We ran GGA-PBE on InGaScN3 (I4mm, tetragonal) and found that its cell volume per atom is 12 A^3/atom.
We ran PET-OMAD-S (machine-learned potential) on Pb2CGe (P3m1, trigonal) and found that its cell volume per atom is 25 A^3/atom.
We ran GGA-PBEsol on Pb3ZrTi2O9 (Cm, monoclinic) and found that its cell volume per atom is 13 A^3/atom.
We ran GGA-PBE on wurtzite indium phosphide (at 3 GPa) and found that its cell volume per atom is 25 A^3/atom. When InP (F-43m) at ambient pressure is measured, the volume is 25.41 Å³/atom (diffraction).
We ran EAM (force field) on Fe3Pt6Ni2Ag (C2/m, monoclinic) (+1.2% biaxial strain in the (010) plane) and found that its cell volume per atom is 13 A^3/atom.
We ran GGA-PBEsol on CoP (cobalt monophosphide) (Fm-3m, cubic) and found that its cell volume per atom is 12 A^3/atom. In the lab, CoP (Pnma) shows a volume of 11.66 Å³/atom (diffraction).
We ran GFN1-xTB (tight binding) on ordered Hf0.2Ti0.8N (I4/m, tetragonal) (-1.5% biaxial strain in the (100) plane) and found that its cell volume per atom is 9 A^3/atom.
When tetragonal double perovskite Sr2CdWO6 (I4/m, tetragonal) (at 10 GPa) is calculated with LAK, the cell volume per atom is 13 A^3/atom.
We ran vdW-DF2 on Ti2CN (R-3m, rhombohedral) and found that its cell volume per atom is 11 A^3/atom.
When ordered W0.5Mo0.5 (Pmmm, orthorhombic) (-3% biaxial strain in the (100) plane) is calculated with GGA-PBEsol, the cell volume per atom is 15 A^3/atom.
When TiO2 (titanium dioxide) (P6222, hexagonal) is calculated with GGA-PBEsol, the cell volume per atom is 20 A^3/atom. In the lab, TiO2 (P42/mnm) shows a volume of 10.41 Å³/atom (diffraction).
When BaHgTe2 (R-3m, rhombohedral) is calculated with MACE-MPA-0 (machine-learned potential), the cell volume per atom is 36 A^3/atom.